compound & space group & system & method & result & measured \\
\hline
Pd$_3$Pt$_3$CoMn & P-4m2 & - & PBE & a-axis lattice constant 3.897 Å; c 7.817 Å; density 14.25 g cm⁻³; average distance from each atom to its closest neighbor 2.743 Å; minimum distance from Mn to its nearest neighbors 2.756 Å; longest Mn–X distance (X = first-shell neighbor) 2.782 Å & - \\
Ag2CuSn & Pmn21 & -0.8% biaxial strain in the (100) plane & PBEsol & a-axis lattice constant 4.647 Å; b 4.936 Å; c 5.811 Å; density 9.916 g cm⁻³; average distance from each atom to its closest neighbor 2.799 Å; minimum distance from Cu to its nearest neighbors 2.831 Å & - \\
SnGe$_7$Si$_2$ & R3m & ε$_{biax}$ = -1% in the (0001) plane & PBE & a-axis lattice constant 4.049 Å; c 50.48 Å; density 4.750 g cm⁻³; average distance from each atom to its closest neighbor 2.477 Å; minimum distance from Si to its nearest neighbors 2.433 Å; longest Si–X distance (X = first-shell neighbor) 2.626 Å & - \\
LaPb2TaO6 & R-3 & R-3 order with 73% unlike pairs & PBE & a-axis lattice constant 6.222 Å; c 14.25 Å; density 8.656 g cm⁻³; average distance from each atom to its closest neighbor 2.175 Å & - \\
PdPtNi2Si4 & Pm & - & r2SCAN & a-axis lattice constant 5.375 Å; b 3.442 Å; c 5.845 Å; density 8.158 g cm⁻³; average distance from each atom to its closest neighbor 2.343 Å; ∠(a, c) of the conventional cell 90.05 deg & - \\
PdNiGe2 & Pmn21 & +1% uniaxial strain along [001] & PBE & a-axis lattice constant 3.547 Å; b 5.610 Å; c 6.146 Å; density 8.429 g cm⁻³; average distance from each atom to its closest neighbor 2.441 Å; minimum distance from Ni to its nearest neighbors 2.452 Å & - \\
Si2GeSn & P-4m2 & -1.6% uniaxial strain along [110] & PBE & a-axis lattice constant 4.098 Å; c 5.876 Å; density 4.167 g cm⁻³; average distance from each atom to its closest neighbor 2.491 Å; minimum distance from Sn to its nearest neighbors 2.586 Å; longest Sn–X distance (X = first-shell neighbor) 2.586 Å & - \\
CuMnTiP & I4$_1$/amd & - & PBE & a-axis lattice constant 3.567 Å; c 33.05 Å & - \\
orthorhombic MoGe$_2$ & - & ε$_{biax}$ = +3% in the (001) plane & PBEsol & a-axis lattice constant 6.512 Å; b 3.538 Å; c 8.421 Å; density 8.258 g cm⁻³; average distance from each atom to its closest neighbor 2.604 Å; minimum distance from Mo to its nearest neighbors 2.554 Å & MoGe2 (Pnma): a = 6.343, b = 3.451, c = 8.582 Å (diffraction, on the paper's own axes); unstrained MoGe2 (β, MoSi2 type, I4/mmm): density = 8.91 g/cm³ (X-ray) \\
AlGaO$_3$ & R-3 & uniaxially strained by -1.2% along [0001] & PBE & a-axis lattice constant 4.946 Å; c 13.25 Å; density 5.135 g cm⁻³; average distance from each atom to its closest neighbor 1.898 Å; minimum distance from Ga to its nearest neighbors 1.933 Å; longest Ga–X distance (X = first-shell neighbor) 2.122 Å & - \\
TiSe & Pnma & - & PBEsol & a-axis lattice constant 6.403 Å; b 3.410 Å; c 6.174 Å; density 6.249 g cm⁻³; average distance from each atom to its closest neighbor 2.513 Å; minimum distance from Se to its nearest neighbors 2.513 Å & a = 6.462, b = 3.494, c = 6.222 Å (diffraction, on the paper's own axes) \\
HFeSe$_2$ & Pnnm & ε$_{biax}$ = +1.5% in the (100) plane & LDA & a-axis lattice constant 5.100 Å; b 5.828 Å; c 3.633 Å; density 6.607 g cm⁻³; average distance from each atom to its closest neighbor 1.866 Å; minimum distance from Se to its nearest neighbors 1.700 Å & - \\
BiYNa & I4/mmm & - & PBE & a-axis lattice constant 4.489 Å; c 17.61 Å; density 6.006 g cm⁻³; average distance from each atom to its closest neighbor 3.160 Å; minimum distance from Bi to its nearest neighbors 3.154 Å; longest Bi–X distance (X = first-shell neighbor) 3.412 Å & - \\
NbScO$_4$ & Cmmm & ε$_{biax}$ = -1.2% in the (010) plane & PBE & a-axis lattice constant 6.613 Å; b 6.946 Å; c 3.091 Å; density 4.721 g cm⁻³; average distance from each atom to its closest neighbor 1.988 Å; minimum distance from Nb to its nearest neighbors 1.945 Å & - \\
layered perovskite MoSr$_2$O$_4$ & - & external pressure of 12 GPa & PBEsol & a-axis lattice constant 3.801 Å; c 12.50 Å; density 6.165 g cm⁻³; average distance from each atom to its closest neighbor 2.069 Å; minimum distance from O to its nearest neighbors 1.900 Å; longest O–X distance (X = first-shell neighbor) 2.066 Å & MoSr2O4 (K2MgF4 type, I4/mmm) at ambient pressure: a = 3.92, c = 12.84 Å \\
Nb2Mo2S5Se3 & P3m1 & +1.6% biaxial strain in the (0001) plane & r2SCAN+D3(BJ) & a-axis lattice constant 3.344 Å; c 24.88 Å; density 5.340 g cm⁻³; average distance from each atom to its closest neighbor 2.491 Å; minimum distance from S to its nearest neighbors 2.445 Å; longest S–X distance (X = first-shell neighbor) 2.455 Å & - \\